## Zr3O2, (10-11) film, about 12 Å thick, with Hf for the outermost Zr
GGA-PBEsol results
mean distance to the nearest neighbour: 2.179 Å
height between the outermost atoms: 10.26 Å
distance from a replaced site to the nearest atom of the rest of the film: 2.047 Å

## ordered YSc3Sb0.5As3.5 (No. 44)
GGA-PBEsol results
energy of mixing from YSc3Sb4 and YSc3As4 in the Cmmm structure: 20.01 meV/atom

## VS2N3Cl2 (No. 2), neutral nitrogen vacancy (next to 1 S and 1 V), 32-atom supercell, referenced to the pure elements
LDA results
formation energy: 0.67 eV

## rock-salt scandium monoselenide (No. 225)
GGA-PBEsol results
formation energy: -1.68 eV/atom

## TiZrSi (No. 157), substitutional gallium impurity at the silicon site (next to 6 Ti and 3 Zr), substitution level 1/9
r²SCAN results
density of states within about 0.4 eV of the Fermi level: 0.755 states/eV per atom

## AgCuS (silver copper sulfide) (No. 62), (1 0 0) surface, d_slab = 11.9 Å
sX-LDA results
calculated smallest direct gap: 0.822 eV
measured: bulk AgCuS (room-temperature orthorhombic (beta), Cmc21): band gap = 0.9 eV (optical diffuse reflectance)

## CuRhIrBa (No. 160), neutral copper vacancy, 32-atom supercell, referenced to the pure elements
PET-OMat-S (machine-learned potential) results
formation energy: 1.02 eV

## Zn7S4Se3 (No. 8), neutral selenium vacancy (site 3 of 3), periodic cell with 28 atoms
HLE16 results
calculated widest gap near the Fermi level: 1.946 eV
calculated gap between filled and empty levels: 1.946 eV

## Al (P4132)
r²SCAN results
volume: 16.4 Å³/atom
measured: Al (Fm-3m): volume = 16.60 Å³/atom (diffraction)

## Ru5VSc4 (No. 123), neutral ruthenium vacancy (site 1 of 3), 40-atom supercell, referenced to the pure elements
GGA-PBEsol results
formation energy: 0.84 eV

## SnSi2N4 (No. 9), neutral tin vacancy, 28-atom supercell, referenced to the pure elements
LDA results
remark: doubtful: it includes the strain energy of another functional's geometry
formation energy: 8.17 eV

## Rh5Sn7 (I4mm)
GGA-PBEsol results
density of states within about 0.4 eV of the Fermi level: 0.433 states/eV per atom

## C54 Al2Ru
HSE results
calculated band gap: 0.61 eV
measured: band gap = 0.3 eV (polycrystal, 95% dense, Arrhenius fit of resistivity above 500 K)

## YScCS (R3m)
r²SCAN results
volume: 17.1 Å³/atom

## Pt3NaO4 (No. 223), substitutional palladium impurity at the platinum site, substitution level 1/12
r2SCAN+rVV10 results
density of states within about 0.4 eV of the Fermi level: 0.193 states/eV per atom

## FeGeOSe (No. 29)
r²SCAN results
remark: not the ground state
magnetic moment: 1.00 μB/atom

## Cu5Ag4, (001)-oriented film, thickness ≈ 12 Å, indexed as {531} in the underlying cubic cell, Rh substituted for the outermost Ag
r²SCAN results
work function: 4.47 eV

## Mg2Cd3Se2Te3 (Cm), (010) surface, 8.9 Å film
PBEsol+D3(BJ) results
electron affinity: 3.86 eV

## ordered Si4Sn0.5Ge0.5C3 (No. 6)
LDA results
remark: doubtful: it includes the strain energy of another functional's geometry
formation energy: 0.21 eV/atom

## Pd2PtFe3 (No. 47), neutral iron antisite on the platinum site, periodic cell with 36 atoms
GGA-PBEsol results
density of states within about 0.4 eV of the Fermi level: 0.800 states/eV per atom
spin polarisation near the Fermi level: -49.06 %
net spin moment of the cell: 60.71 μB
largest spin moment on one atom: 3.010 μB

## Cd3BeS4 (No. 215), substitutional bismuth impurity at the sulfur site, substitution level 1/16
optB86b-vdW results
net spin moment of the cell: 0.998 μB
largest spin moment on one atom: 0.261 μB

## Pt2GdGe2 (No. 129), (1 0 0) surface, d_slab = 6.4 Å
GGA-PBEsol results
surface energy: 1.28 J/m2

## ordered Cd0.5Hg0.5S0.25Te0.75 (No. 8)
r²SCAN results
volume: 32.8 Å³/atom

## ordered CdS0.2Se0.8 (No. 82), (1 0 0) surface, d_slab = 14.3 Å
HISS results
ionization potential: 6.49 eV